crystal; symmetry; case; functional; theoretical smallest direct gap [eV]; measured
Na3In3SeS5; P31m; at 1.5 GPa; DFT-HSE06; 2.981; -
ordered ZnS0.75Se0.25; Pmm2; -; HISS; 3.461; -
LiO (lithium peroxide); P-6m2; -; PBE0; 5.231; LiO (P63/mmc): optical gap 3.0 eV (powder, 295 K, UV/Vis diffuse reflectance)
HfZr2S2Se4; P3m1; +1.5% biaxial strain in the (0001) plane; DFT (LDA); 0.886; -